crystal, space group, experiment, theory, result
Cr3C2, Pnma, "a = 5.533, b = 2.829, c = 11.472 Å (diffraction, on the paper's own axes)", DFT (LDA), a-axis lattice constant 5.379 Å; b-axis length 2.742 Å; c 11.267 Å
CsCl-type HoRh, -, a = 3.388 Å, DFT-PBE, a-axis lattice constant 3.409 Å